Task: estimate the WC result for HfNb7N8 (Cmmm).
Answer: density of states within about 0.4 eV of the Fermi energy 0.435 states/eV per atom

Q: What does r²SCAN+SOC give for D024 HfPd3?
A: The density of states within about 0.4 eV of the Fermi energy is 0.144 states/eV per atom.

Task: estimate the TPSS result for Hf4S3Se3Te2 (Pm).
Answer: density of states within about 0.4 eV of the Fermi energy 0.159 states/eV per atom

Task: estimate the PBEsol result for N6Nb5Zr (No. 12).
Answer: density of states within about 0.4 eV of the Fermi energy 0.449 states/eV per atom

Q: What does LDA give for GaB5N4P2 (P3m1)?
A: The density of states within about 0.4 eV of the Fermi energy is 0.182 states/eV per atom.

Q: What does PBEsol give for Al3C3La (No. 194) (+2.4% biaxial strain in the (0001) plane)?
A: The density of states within about 0.4 eV of the Fermi energy is 0.158 states/eV per atom, the E(ε) − E(0) is 14.95 meV per atom and the ⟨σ∥⟩ (tension positive) is 7.248 GPa.

Task: estimate the LAK result for C5Cr6 (No. 12).
Answer: density of states within about 0.4 eV of the Fermi energy 0.938 states/eV per atom

Task: estimate the PBEsol result for Nb2O9Sr3Ti (No. 164) (+1.5% uniaxial strain along [0001]).
Answer: density of states within about 0.4 eV of the Fermi energy 0.218 states/eV per atom, E(ε) − E(0) 1.677 meV per atom and σ (uniaxial, tension positive) 3.015 GPa

Q: What does LDA give for spinel CrCuS4Ti (No. 74) (-0.5% biaxial strain in the (100) plane)?
A: The density of states within about 0.4 eV of the Fermi energy is 0.330 states/eV per atom, the spin polarization near the Fermi level is 36.67 % and the max. atomic spin moment ms is 3.040 Bohr magnetons.

Q: What does LDA give for trigonal platinum dibismuthide (No. 157)?
A: The density of states within about 0.4 eV of the Fermi energy is 0.417 states/eV per atom.

Task: estimate the LAK result for CN7Nb8 (No. 12).
Answer: density of states within about 0.4 eV of the Fermi energy 0.260 states/eV per atom

Q: What does r2SCAN give for Fe2In3S8Sc (No. 166) (+1.5% biaxial strain in the (0001) plane)?
A: The density of states within about 0.4 eV of the Fermi energy is 0.344 states/eV per atom, the spin polarization near the Fermi level is -99.92 % and the max. atomic spin moment ms is 3.454 Bohr magnetons.

Task: estimate the PBEsol result for NbO4V (No. 109) (on the lattice of TiVO4).
Answer: density of states within about 0.4 eV of the Fermi energy 0.409 states/eV per atom, spin polarization near the Fermi level 59.14 % and max. atomic spin moment ms 1.541 Bohr magnetons

Q: What does PBE give for NiPtSi2Ti2 (No. 31) (+1.5% biaxial strain in the (010) plane)?
A: The density of states within about 0.4 eV of the Fermi energy is 0.503 states/eV per atom.

Q: What does r2SCAN give for Mo5B2Si (I4/mcm) (-2.4% biaxial strain in the (001) plane)?
A: The density of states within about 0.4 eV of the Fermi energy is 0.565 states/eV per atom, the E(ε) − E(0) is 22.90 meV per atom and the ⟨σ∥⟩ (tension positive) is -12.51 GPa.

Task: estimate the vdW-DF result for Hf3N7Zr4 (No. 12) (+2% biaxial strain in the (001) plane).
Answer: density of states within about 0.4 eV of the Fermi energy 0.302 states/eV per atom

Task: estimate the PBEsol result for Ag4AlGa7 (No. 38).
Answer: density of states within about 0.4 eV of the Fermi energy 0.322 states/eV per atom

Task: estimate the RPBE result for Co4Ge7Si (No. 5) (+0.75% uniaxial strain along [100]).
Answer: density of states within about 0.4 eV of the Fermi energy 0.419 states/eV per atom

Task: estimate the PBE result for Ge3Ru6Si3Zr (No. 187).
Answer: density of states within about 0.4 eV of the Fermi energy 0.922 states/eV per atom

Q: What does PBEsol give for C3N3Nb4V2 (No. 156)?
A: The density of states within about 0.4 eV of the Fermi energy is 0.505 states/eV per atom.

Task: estimate the r2SCAN result for N2NbTa (No. 25) (Pmm2 order with 33% unlike pairs).
Answer: density of states within about 0.4 eV of the Fermi energy 0.064 states/eV per atom

Q: What does r2SCAN give for LaCrGe3 (P63/mmc) (spins ferromagnetic)?
A: The density of states within about 0.4 eV of the Fermi energy is 0.378 states/eV per atom, the spin polarization near the Fermi level is 18.46 % and the max. atomic spin moment ms is 2.189 Bohr magnetons.
Measurements on LaCrGe3 (hexagonal BaNiO3-type, P63/mmc) find an ordered moment of 1.25 μB (for Cr).

Task: estimate the r2SCAN result for Mn2ZnS3 (C2/c) (remark: not the ground state).
Answer: density of states within about 0.4 eV of the Fermi energy 0.166 states/eV per atom, spin polarization near the Fermi level 12.11 % and max. atomic spin moment ms 4.288 Bohr magnetons

Task: estimate the LDA result for Ca3Cl2Cu2O4 (No. 139) (+2.4% uniaxial strain along [001]).
Answer: density of states within about 0.4 eV of the Fermi energy 0.140 states/eV per atom